DFT results

| compound | symmetry | expt. | theory | volume [Å³/atom] |
|---|---|---|---|---|
| Ba12Zn11Zr2SnS28 | Fmm2 | - | HSEsol | 24 |
| KZr₂Se₄ | P2₁/m | - | r2SCAN+rVV10 | 28 |
| I-Cu₂WS₄ | - | - | HSE06+D3 | 20 |
| CuAl2-type Cr₂B | - | volume 9.67 Å³/atom (diffraction) | r²SCAN | 9 |
| Cs₂SnTe₄ | C2/m | - | r2SCAN+rVV10 | 45 |
| LuGe₂O₅F | Pnma | - | r²SCAN | 11 |
| Ga3Al2O6(AsO4) | R-3 | - | r2SCAN+rVV10 | 10 |
| TaAs | I4₁md | - | r²SCAN | 17 |
| CaCu₂O₄ | I4₁/a | - | r²SCAN | 11 |
| V₃W₂O₁₂ | Pbcn | - | r²SCAN | 16 |
| PtTi₁₅O₃₂ | P-4m2 | - | r²SCAN | 11 |
| KLaO₂ | R-3m | volume 18.49 Å³/atom (diffraction) | r2SCAN+rVV10 | 18 |
| NaZr₆C₂ | R-3m | - | r²SCAN | 20 |
| RbZr₅ON₅ | P2₁/m | - | r²SCAN | 13 |
| NaCu2SbSe4 | I-42m | - | r2SCAN+rVV10 | 25 |
| Pb₃Mg₂Se₅ | R-3m | - | r2SCAN+rVV10 | 25 |
| Ca₃Cu₄Si₂ | Cmmm | - | GGA-PBEsol | 19 |
| Mn₄CoAs₄ | I4/m | - | r²SCAN | 17 |
| LuYCl₆ | Fdd2 | - | r²SCAN | 32 |
| MgRu₃Os₃Al₂Si₇ | P-1 | - | r2SCAN+rVV10 | 14 |
| Zn₂PtO₄ | P1 | - | r²SCAN | 11 |
| TiHg | P4/nmm | TiHg (P4/mmm): volume 18.29 Å³/atom (diffraction) | r²SCAN | 19 |
| Ti₂V₂GaC₃ | P6₃/mmc | - | r²SCAN | 11 |
| KCa₇GaSn₆Te₇O₄₂ | P3 | - | r2SCAN+rVV10 | 13 |
| Cu2Nb2Se3S | P21/c | - | r2SCAN+rVV10 | 18 |
| ScTi₂N₃ | C2/m | - | r²SCAN | 10 |
| KLa(O₂)₂ | C2/m | - | r2SCAN+rVV10 | 15 |
| Zr5In7Ga5Sn3 | I4/m | - | r²SCAN | 21 |
| SrHg₂In | Cmcm | - | r2SCAN+rVV10 | 26 |
| Hg₂AlBr₂Cl₃ | P2₁ | - | r2SCAN+rVV10 | 29 |
| GdAuO3 | Pbcm | - | r²SCAN | 14 |
| orthorhombic PdS₂ | - | volume 18.99 Å³/atom (diffraction) | r²SCAN | 20 |